compound & space group & system & experiment & functional & remark & result \\
\hline
FeNaP2Ru & I-4m2 & - & - & SCAN & - & heat of formation -0.52 eV per atom \\
ordered In$_{0.25}$Ga$_{0.75}$As$_{0.25}$Sb$_{0.75}$ & Amm2 & with the lattice vectors of InAl$_3$AsSb$_3$ & - & Hartree-Fock & doubtful & lowest photon energy hν with α ≥ 10 μm⁻¹ 6.325 eV; optical reflectivity at a wavelength of 589 nm 17.91 %; 589 nm refractive index 2.468; extinction coefficient k at 589 nm 0.000; 193 nm refractive index 3.549; extinction coefficient k at 193 nm 0.239 \\
Cd$_7$Se$_6$Te & R3m & - & - & hybrid DFT (HSE06) & - & calculated lowest direct band-gap energy E$_{dir}$ 0.842 eV \\
NaLiZrF$_6$ & P312 & - & - & RPA@r²SCAN & - & heat of formation -3.55 eV per atom \\
cobalt (Co) & R-3m & - & Co (phase not stated): ordered moment = 1.71 μB (for Co, spin moment, 3d plus 4s, neutron diffraction) & DFT-LDA & - & density of states N(E) averaged over approximately E$_F$ ± 0.2 eV 1.019 states/eV per atom; Fermi velocity averaged over the Fermi surface 3.088 10⁵ m/s; near-E$_F$ spin polarization -53.47 %; maximum spin magnetic moment on a single atom 1.569 Bohr magnetons \\
ordered Mg$_{0.5}$Cd$_{0.5}$TlF$_3$ & P4/mmm & - & - & hybrid DFT (HSE06) & - & calculated lowest direct band-gap energy E$_{dir}$ 5.110 eV; reciprocal of the direction-averaged inverse hole effective mass 1.776 m₀ \\
Hf$_3$Sn$_2$O$_{10}$ & R-3m & - & - & PET-OMat-S (machine-learned potential) & - & lowest ω$_{opt}$(Γ) (< 0 if imaginary) 65.90 cm-1 \\
WSn$_2$Se$_6$ & P-6m2 & with the lattice vectors of WMo$_2$Se$_6$ & - & r²SCAN+rVV10 & - & density of states N(E) averaged over approximately E$_F$ ± 0.2 eV 0.195 states/eV per atom \\
InBi$_2$ & P6/mmm & uniaxially strained by +1.6% along [1-100] & - & rev-vdW-DF2 & - & density of states N(E) averaged over approximately E$_F$ ± 0.2 eV 0.509 states/eV per atom; Fermi velocity averaged over the Fermi surface 10.11 10⁵ m/s \\
barium aluminum tantalate (Ba$_2$AlTaO$_6$) & Fm-3m & - & - & BLYP & doubtful: it includes the strain energy of another functional's geometry & heat of formation -3.21 eV per atom \\
Na2O & P-3m1 & - & Na2O (Fm-3m): volume = 14.25 Å³/atom (diffraction) & hybrid DFT (HSE06) & - & mean atomic volume 19.9 A^3/atom \\
Au4Ga3P3 & P3m1 & - & - & DFT (r2SCAN) & - & heat of formation 0.11 eV per atom \\
BiNbO4 & Cmc21 & - & BiNbO4 (phase not stated): density = 7.297 g/cm³ (from XRD lattice parameters) & DFT (r2SCAN) & - & unit-cell parameter a 3.916 Å; length of lattice vector b 15.09 Å; lattice constant c 5.635 Å; D$_{calc}$ 7.297 g/cm³; average nearest-neighbor distance 2.013 Å \\
C$_{12}$H$_{24}$P$_2$Te$_2$ & P-1 & - & - & r²SCAN+D3(BJ) & - & heat of formation -0.09 eV per atom \\
D022-TiNi$_3$ & - & - & - & MEAM (force field) & - & G$_{Hill}$ 80.74 GPa; Young's modulus E in the Hill approximation 206.4 GPa; relative total energy (P63/mmc phase taken as zero) 25.82 meV/atom; Hill-averaged Poisson ratio 0.278; polycrystalline longitudinal sound velocity 5.820 km/s; S-wave velocity of the polycrystalline material 3.228 km/s \\
ordered Hg$_{0.75}$Zn$_{0.25}$S$_{0.5}$Se$_{0.5}$ & P3m1 & - & - & DFT (r2SCAN) & - & D$_{calc}$ 7.065 g/cm³; average nearest-neighbor distance 2.526 Å; unit-cell parameter a 4.164 Å; mean Hg-site bond distance (CN = 4) 2.610 Å \\